First-principles data

## cubic NbIrCo4 in F-43m
r2SCAN+rVV10 results
total magnetic moment per atom: 1.24 μ_B/atom

## TiMnIr8 in P4/m
HSE06 hybrid DFT results
total magnetic moment per atom: 0.37 μ_B/atom

## tetragonal CoAuNi in I4mm
SCAN results
total magnetic moment per atom: 0.86 μ_B/atom

## NbCoGa2 in P4/mmm, on the lattice of VCoGa2
HSE06 hybrid DFT results
total magnetic moment per atom: 0.24 μ_B/atom

## hexagonal cesium vanadium trichloride in P63/mmc
DFT (PBEsol) results
remark: not the ground state
total magnetic moment per atom: 0.48 μ_B/atom

## L21 MnPd2In
HSE06 hybrid DFT results
total magnetic moment per atom: 1.17 μ_B/atom

## hexagonal V4In3 in P6/mmm, with the lattice vectors of Ti4In3
r2SCAN meta-GGA results
remark: doubtful
total magnetic moment per atom: 0.59 μ_B/atom

## LaCoCd5 in P4/mmm
WC results
total magnetic moment per atom: 0.16 μ_B/atom

## tetragonal CoNiIr4 in P4/mmm
r2SCAN+rVV10 results
total magnetic moment per atom: 0.24 μ_B/atom

## tetragonal Y4Fe4B3C in I4mm
r2SCAN+rVV10 results
total magnetic moment per atom: 0.51 μ_B/atom

## ThCr2Si2-type GdIr2Si2
MGGAC results
total magnetic moment per atom: 0.00 μ_B/atom

## Ge2RuNbO6 in R3
DFT (PBEsol) results
total magnetic moment per atom: 0.00 μ_B/atom

## hexagonal CoNiP in P-62m, with the lattice vectors of RhNiP
AM05 results
total magnetic moment per atom: 0.03 μ_B/atom

## Ni3Ga in Pm-3m
DFT-LDA results
total magnetic moment per atom: 0.17 μ_B/atom
measured: Ni3Ga (Pm-3m): saturation moment per atom = 0.029 μB (doped with 0.1 at.% Fe; printed per Fe atom, magnetization)

## cubic BaFeO3, +2.4% biaxial strain in (111), no Poisson relaxation
DFT (PBEsol) results
total magnetic moment per atom: 0.71 μ_B/atom
measured: unstrained BaFeO3 (cubic perovskite, Pm-3m): saturation moment per atom = 0.7 μB (powder, in a saturating field, magnetisation)

## rhombohedral GdPb3 in R-3m
r2SCAN meta-GGA results
total magnetic moment per atom: 1.79 μ_B/atom

## tetragonal CoCuAl2 in P4/mmm
DFT-LDA results
total magnetic moment per atom: 0.00 μ_B/atom

## cubic CsVF3
r2SCAN meta-GGA results
total magnetic moment per atom: 0.00 μ_B/atom

## Sr2CrO2Cl2 in I4/mmm
DFT (PBEsol) results
remark: not the ground state
total magnetic moment per atom: 0.57 μ_B/atom

## trigonal W2V2SSe7 in P3m1
LAK results
total magnetic moment per atom: 0.17 μ_B/atom

## MnCo2Al in Fm-3m
AM05 results
total magnetic moment per atom: 1.01 μ_B/atom
measured: saturation moment per atom = 1.01 μB (bulk)

## tetragonal Fe2CoPd2Ni in P4mm
MS1 results
total magnetic moment per atom: 1.54 μ_B/atom

## orthorhombic Fe2InB2 in Cmmm
mTASK results
total magnetic moment per atom: 0.00 μ_B/atom

## tetragonal Mg2Sc2Co in I4/mmm
HISS results
total magnetic moment per atom: 0.23 μ_B/atom